monoclinic AuPS2 (Cm) by DD-RSH-CAM+SOC => computed smallest direct gap 1.148 eV
HgI2 (Cmc21) by DD-PBE0 => computed smallest direct gap 3.922 eV; vs experiment: HgI2 (tetragonal, P42/nmc): band gap = 2.13 eV (300 K, direct)
monoclinic ScAlSi2O7 (C2) by hybrid DFT (HSE06) => computed smallest direct gap 6.674 eV
orthorhombic ordered Mg0.5Cd0.5Se (Pmc2_1) by DFT (r2SCAN) => computed smallest direct gap 2.123 eV
monoclinic Pb2ZnO2I2 (C2/m) by r²SCAN+rVV10 => computed smallest direct gap 2.791 eV
tetragonal ScGaAl2N4 (P4mm), pressurized to 2 GPa by hybrid DFT (HSE06) => computed smallest direct gap 1.883 eV
tetragonal CuHg2BS4 (I-4), +1.5% [100] uniaxial strain, lateral dimensions fixed by hybrid DFT (HSE06) => computed smallest direct gap 1.237 eV, energy relative to the unstrained cell 1.524 meV/atom, uniaxial stress, positive in tension 1.667 GPa
tetragonal MgCdSi2As4 (I-4), [110] axis strained uniaxially by +2.4% by rev-vdW-DF2 => computed smallest direct gap 0.960 eV
Al4AsSb3 (P3m1), +3% uniaxial strain along [0001] by mBJ => computed smallest direct gap 0.888 eV
tetragonal Cs5AuI4 (I4/mmm) by hybrid DFT (HSE06) => computed smallest direct gap 3.393 eV
rhombohedral SnZnS2 (R3m) by MGGAC => computed smallest direct gap 1.868 eV
W4SeTe7 (Cm), +1.6% uniaxial strain along [001] by DD-RSH-CAM => computed smallest direct gap 1.121 eV
triclinic RbCdSbBr3Cl3 (P1) by PBE0+SOC => computed smallest direct gap 4.404 eV
monoclinic dimagnesium tricarbide (Mg2C3) (C2/m), under biaxial strain of -1.5% in the (100) plane by hybrid DFT (HSE06) => computed smallest direct gap 3.426 eV, energy relative to the unstrained cell 2.357 meV/atom, mean in-plane stress, positive in tension -2.389 GPa
TeSe2 (C2), -1% uniaxial strain along [010] by TASK => computed smallest direct gap 1.648 eV
rhombohedral GaAl3BAs5 (R3m), (0001) biaxial strain, ε∥ = -2.25%, ε⊥ = 0 by hybrid DFT (HSE06) => computed smallest direct gap 1.054 eV, energy relative to the unstrained cell 13.58 meV/atom, mean in-plane stress, positive in tension -4.800 GPa
trigonal MgCdZnO3 (P3m1), [1-100] axis strained uniaxially by -1.5% by DD-r²SCANH => computed smallest direct gap 2.277 eV
trigonal ordered Cd0.5Hg0.5S (P3m1), under biaxial strain of -1.2% in the (0001) plane by LDA (VWN) (remark: doubtful: the gap is so narrow that the bands may be crossed or inverted) => computed smallest direct gap 0.040 eV
InGa3Al2As6 (P3m1) by M05-2X => computed smallest direct gap 3.511 eV
tetragonal LaIn2O4I (P4/mmm) by B3LYP+SOC => computed smallest direct gap 0.777 eV
alpha-NaFeO2-type SrHfN2 by evGW0@r²SCAN => computed smallest direct gap 1.572 eV
trigonal FrAu3S2 (P-3m1) by TM => computed smallest direct gap 1.853 eV
tetragonal KAlSiO4 (I-4), under biaxial strain of +1.2% in the (110) plane by HISS => computed smallest direct gap 7.280 eV
rhombohedral BiSb3S2Te4 (R3m) by HSE06+D3(BJ) => computed smallest direct gap 0.731 eV, hole mass (harmonic mean over directions) 0.143 m_e
chalcopyrite copper aluminium disulphide, under biaxial strain of +1.5% in the (110) plane by DFT (r2SCAN) => computed smallest direct gap 2.177 eV; vs experiment: unstrained CuAlS2 (chalcopyrite, I-42d): band gap = 3.49 eV (direct)
BaTe (R3m) by DFT (PBEsol) => computed smallest direct gap 1.933 eV
monoclinic KRbAl2Te4 (P2/m) by HISS+SOC => computed smallest direct gap 2.823 eV
trigonal SrBe2P2 (P-3m1) by TPSS => computed smallest direct gap 1.213 eV
wurtz-stannite Ag2CdSiS4, under biaxial strain of +2.4% in the (010) plane by DD-PBE0 => computed smallest direct gap 2.293 eV; vs experiment: unstrained Ag2CdSiS4 (Pmn21): band gap = 2.56 eV (powder, diffuse reflectance)
NaNbS2 (P-6m2) by GW (G0W0 from HSE06) => computed smallest direct gap 2.039 eV
CdMg3S2Te2 (Pm), +1.5% biaxial strain in the (001) plane by HISS => computed smallest direct gap 2.264 eV
GaAlB2N4 (Amm2) by hybrid DFT (HSE06) => computed smallest direct gap 4.498 eV, hole mass (harmonic mean over directions) 0.609 m_e